{"formula": "AgAu", "sg": "Pmma", "measured": "Ag0.5Au0.5 (alloy, Fm-3m): formation enthalpy -0.95 kcal/mol (solid solution)", "xc": "r²SCAN", "formation energy [eV/atom]": -0.07}
{"formula": "Ge3PbC4", "sg": "Pm", "xc": "SOGGA", "formation energy [eV/atom]": 0.87}
{"formula": "diplatinum silicide (Pt2Si)", "sg": "Fm-3m", "measured": "Pt2Si (I4/mmm): formation enthalpy -190 kJ/mol (298.15 K, calorimetry)", "xc": "PET-OMat-S (machine-learned potential)", "formation energy [eV/atom]": -0.71}
{"formula": "Cd5BeS4Se2", "sg": "Pmm2", "xc": "SevenNet-0 (machine-learned potential)", "formation energy [eV/atom]": -0.64}
{"formula": "AlInTe3", "sg": "Cc", "xc": "PET-MAD-S 1.6 (machine-learned potential)", "formation energy [eV/atom]": -0.52}
{"formula": "In2PdSc", "sg": "P4/mmm", "xc": "r2SCAN+SOC", "formation energy [eV/atom]": -0.56}
{"formula": "GaCa4Sb", "sg": "P4/mmm", "xc": "PET-MAD-S 1.6 (machine-learned potential)", "formation energy [eV/atom]": -0.73}
{"formula": "Cu2SiSe3", "sg": "Imm2", "xc": "HSE06", "formation energy [eV/atom]": -0.41}
{"formula": "PbTa5", "sg": "Cmmm", "xc": "r²SCAN", "formation energy [eV/atom]": 0.13}
{"formula": "PdIrO2", "sg": "R-3m", "xc": "HSE06", "formation energy [eV/atom]": -0.52}
{"formula": "IrCu2Al3", "sg": "Cmmm", "xc": "PET-OMat-S (machine-learned potential)", "formation energy [eV/atom]": -0.46}
{"formula": "AlCs2Br5", "sg": "P4/mmm", "xc": "r²SCAN", "formation energy [eV/atom]": -1.80}
{"formula": "VNbHf2N2", "sg": "Pm", "xc": "r²SCAN", "formation energy [eV/atom]": -1.15}
{"formula": "In2PtIrMg4", "sg": "P-6m2", "xc": "r²SCAN", "formation energy [eV/atom]": -0.49}
{"formula": "A15 AuV3", "xc": "PET-OMAD-S (machine-learned potential)", "formation energy [eV/atom]": -0.09}
{"formula": "BaSr4N2S2", "sg": "C2/m", "xc": "r2SCAN+SOC", "formation energy [eV/atom]": -1.40}
{"formula": "ScLiTe2", "sg": "R-3m", "xc": "LDA", "formation energy [eV/atom]": -1.21}
{"formula": "NaK2N9", "sg": "C2/m", "xc": "AM05", "formation energy [eV/atom]": -0.26}
{"formula": "Cu2BeGeSe4", "sg": "I-42m", "xc": "r²SCAN", "formation energy [eV/atom]": -0.43}
{"formula": "Ru2W3Ta", "sg": "Cmm2", "xc": "HSE06", "formation energy [eV/atom]": 0.12}
{"formula": "Ta2Nb3Bi", "sg": "Amm2", "xc": "r²SCAN", "formation energy [eV/atom]": 0.10}
{"formula": "Lu2AsPO8", "sg": "I-4m2", "xc": "r²SCAN", "formation energy [eV/atom]": -2.96}
{"formula": "TaSc6O12", "sg": "R-3", "xc": "GGA-PBEsol", "formation energy [eV/atom]": -3.37}
{"formula": "CuAl2Mo", "sg": "Pmmm", "xc": "LDA", "remark": "doubtful: it includes the strain energy of another functional's geometry", "formation energy [eV/atom]": -0.13}
{"formula": "Mo3TaTi2", "sg": "P3m1", "xc": "HSE06", "remark": "doubtful: it includes the strain energy of another functional's geometry", "formation energy [eV/atom]": -0.09}
{"formula": "NbHf3C4", "sg": "P4/mmm", "xc": "PET-MAD-S 1.6 (machine-learned potential)", "formation energy [eV/atom]": -1.02}
{"formula": "PbZn3TeSe3", "sg": "Pm", "xc": "AM05", "formation energy [eV/atom]": -0.46}
{"formula": "ordered HgS0.6Se0.2Te0.2", "sg": "R3m", "xc": "PET-OMat-S (machine-learned potential)", "formation energy [eV/atom]": -0.12}
{"formula": "BeLiP", "sg": "R-3m", "xc": "GGA-PBEsol", "formation energy [eV/atom]": -0.54}
{"formula": "Al3InSc2N6", "sg": "P3m1", "xc": "optB86b-vdW", "remark": "doubtful: it includes the strain energy of another functional's geometry", "formation energy [eV/atom]": -1.31}
{"formula": "KHClI", "sg": "Pm", "xc": "r²SCAN", "formation energy [eV/atom]": -1.18}
{"formula": "Ru2YGeSi", "sg": "I4mm", "xc": "optB86b-vdW", "formation energy [eV/atom]": -0.75}